ZrTiCr2N4 in P4/mmm, 2/2 superlattice
functional: GGA-PBE
atomic volume: 10.1 Å3/atom

KCuMnS2 in I-4m2
functional: MACE-MPA-0 (machine-learned potential)
atomic volume: 21.7 Å3/atom

BiRuO3 in R3c
functional: GGA-PBE
atomic volume: 12.3 Å3/atom

Mn3InC in Pm-3m
functional: PET-OMat-S (machine-learned potential)
atomic volume: 12.0 Å3/atom

NiCuAl2 in P4/mmm
functional: PET-OMat-S (machine-learned potential)
atomic volume: 12.6 Å3/atom

SrZnNF in P4/nmm
functional: GGA-PBE
atomic volume: 14.7 Å3/atom

In3GaAs2P2 in R3m, 1/1 superlattice
functional: GGA-PBEsol
atomic volume: 25.4 Å3/atom

Ca2SrMgSi2 in P2_1/c, 2/2 superlattice
functional: GGA-PBE
atomic volume: 27.5 Å3/atom

AlGaN2 in P3m1, 3/3 superlattice
functional: PET-MAD-S 1.6 (machine-learned potential)
atomic volume: 10.9 Å3/atom

Pd2Fe2CoPtNi2 in Pmmm, 2 + 2 superlattice
functional: MACE-MPA-0 (machine-learned potential)
atomic volume: 13.1 Å3/atom

NbMo3 in P4/mmm
functional: GGA-PBE
atomic volume: 16.3 Å3/atom

CoPtNi2Cu2 in P3m1, 1/1 superlattice
functional: GGA-PBEsol
atomic volume: 11.7 Å3/atom

Nb6IrAu in Pm-3, 1/1 superlattice
functional: LDA
atomic volume: 16.9 Å3/atom

Si2CSn in Pmn2_1
functional: GGA-PBE
atomic volume: 18.2 Å3/atom

Pt in I4/mmm
functional: GGA-PBEsol
atomic volume: 15.2 Å3/atom
measured: Pt (Fm-3m): volume 15.09 Å³/atom (diffraction)

B2AsSb in R3m
functional: GGA-PBEsol
atomic volume: 15.8 Å3/atom